DFT results

With DFT (PBEsol), we obtain for Al$_5$Cu [P2/m] (cell parameters taken from AgAl$_5$) a phonon-limited resistivity at 300 K of 7.9 μΩ cm.
With r2SCAN meta-GGA, we obtain for LaZn [Pm$\bar{3}$m] a volume of 26.4 Å³/atom. When it is measured, the volume is 26.37 Å³/atom (diffraction).
Calculations on KMgSb [P4/nmm] with PET-OMAD-S (machine-learned potential) yield a volume of 31.1 Å³/atom. Experimentally, it has a volume of 31.65 Å³/atom (diffraction).
With HSE06 hybrid DFT, we obtain for rhombohedral yttrium oxide fluoride [R$\bar{3}$m] (P = 5 GPa) a calculated smallest direct gap of 6.805 eV. In the lab, YOF (R-3m) at ambient pressure shows a band gap of 7.2 eV (powder).
With WC, we obtain for fcc elemental lithium a density of states within about 0.4 eV of the Fermi level of 0.474 states/eV per atom, a Drude plasma energy (mean over directions) of 6.659 eV and a resistivity times mean free path, ρλ (mean over directions) of 9.377 10⁻¹⁶ Ω m². In experiments on Li (Im-3m), the plasma energy is 6.4 eV (Drude fit to optical data).
Calculations on BeS$_2$Zn [P6$_3$mc] with PET-OMat-S (machine-learned potential) yield an elastic constant C44 of 39.09 GPa, a Poisson's ratio (Hill average) of 0.259, a longitudinal speed of sound in a polycrystal of 6.431 km/s, a transverse speed of sound in a polycrystal of 3.667 km/s and an elastic Debye temperature of 469.1 K.
With MACE-MPA-0 (machine-learned potential), we obtain for IrNiRu$_2$ [P3m1] a bulk modulus of 289 GPa.
With PET-OMAD-S (machine-learned potential), we obtain for GaIn$_3$P$_4$ [P$\bar{4}$m2] an elastic constant C44 of 44.26 GPa, a Poisson's ratio (Hill average) of 0.292, a Vickers hardness (empirical estimate) of 5.014 GPa, a longitudinal speed of sound in a polycrystal of 4.927 km/s, a transverse speed of sound in a polycrystal of 2.672 km/s and an elastic Debye temperature of 307.7 K.